{"formula": "Cd2OSe", "sg": "I-42d", "xc": "DFT-r2SCAN", "atomic volume [Å^3/atom]": 21.6}
{"formula": "SnGe4Si", "sg": "I-4m2", "xc": "DFT-r2SCAN", "atomic volume [Å^3/atom]": 24.2}
{"formula": "Cu3CaGe4O12", "sg": "Im-3", "xc": "GAM", "atomic volume [Å^3/atom]": 10.0}
{"formula": "Tl2SrAs2", "sg": "C2/m", "xc": "PET-OMAD-S (machine-learned potential)", "atomic volume [Å^3/atom]": 29.4}
{"formula": "Mg3MoN3", "sg": "Cmcm", "xc": "DFT-r2SCAN", "atomic volume [Å^3/atom]": 11.6}
{"formula": "MoCo3Ni4", "sg": "I4/mmm", "xc": "DFT-PBEsol", "atomic volume [Å^3/atom]": 10.9}
{"formula": "Sr2NaO6At", "sg": "Fm-3m", "xc": "DFT-HSE06", "atomic volume [Å^3/atom]": 14.3}
{"formula": "Nb5SiAs2", "sg": "I4/mcm", "xc": "PET-MAD-S 1.6 (machine-learned potential)", "atomic volume [Å^3/atom]": 16.3}
{"formula": "La3Pd2Si2N3", "sg": "I4/mmm", "xc": "DFT-r2SCAN", "atomic volume [Å^3/atom]": 17.2}
{"formula": "ordered LaAl0.5Ga0.5", "sg": "Cmcm", "xc": "DFT-HSE06", "atomic volume [Å^3/atom]": 26.0}
{"formula": "LaYAl2", "sg": "I4/mmm", "xc": "DFT-r2SCAN", "atomic volume [Å^3/atom]": 25.4}
{"formula": "Bi4O7", "sg": "P-1", "experimental value": "volume = 15.47 Å³/atom (diffraction)", "xc": "MACE-MPA-0+D3(BJ) (machine-learned potential)", "atomic volume [Å^3/atom]": 15.6}